formula  space group  system  method  volume per atom [Å³/atom]  expt.
CsTe3V  C2221  -  HSE06  35.4  -
LaY  P-6m2  -  PET-OMat-S (machine-learned potential)  35.2  -
S2Se4Sn2Ti  C2/m  -  LDA  22.3  -
Hg3SeTe2  I-4m2  -2.25% uniaxial strain along [100]  r2SCAN  33.3  -
MnPd2Pt  P4/mmm  -  MS-B86bl  14.6  -
Ga2NP  P-4m2  -  CAM-B3LYP+SOC  15.4  -
Bi2S2Se  Immm  -  LDA  28.7  -
GaInN2Ti6  Fm-3m  -  r2SCAN  14.2  -
In2LuS2Te2  Cm  -  r2SCAN  28.0  -
Al2As2GaP  P3m1  +2.4% biaxial strain in the (0001) plane  GFN1-xTB (tight binding)  22.9  -
rock-salt CdS  Fm-3m  +1.5% uniaxial strain along [001]  PBEsol+D3(BJ)  19.1  unstrained CdS (F-43m): volume 24.81 Å³/atom (diffraction)
SSe5Zn6  P31m  -  PBEsol  21.8  -
TiTaAl2  Cmmm  -  BEEF-vdW  16.5  -
Co4Ga6NiPt  I4/mmm  at 5 GPa  PET-OMat-S (machine-learned potential)  12.3  -
AsCdInS  R3m  -  sX-LDA  26.2  -
IrN2SnSr2  Pmmm  -  r²SCAN+rVV10  19.5  -
AgBaNaSe4Sn  I-4  -  SevenNet-0 (machine-learned potential)  30.0  -
In2PdPt  Immm  -  HSE06  17.5  -
Al3CuNbTa  R3m  -2% uniaxial strain along [1-100]  HISS  14.7  -
CNNb2W2  P3m1  -  BEEF-vdW  13.3  -
AgAuRhY  Pmmm  -  r2SCAN  18.1  -
Ba2KOSb  P4/mmm  -  r2SCAN  30.8  -
MoScV4  F-43m  -  LDA  14.3  -
LiNaO  F-43m  -  LDA  10.8  -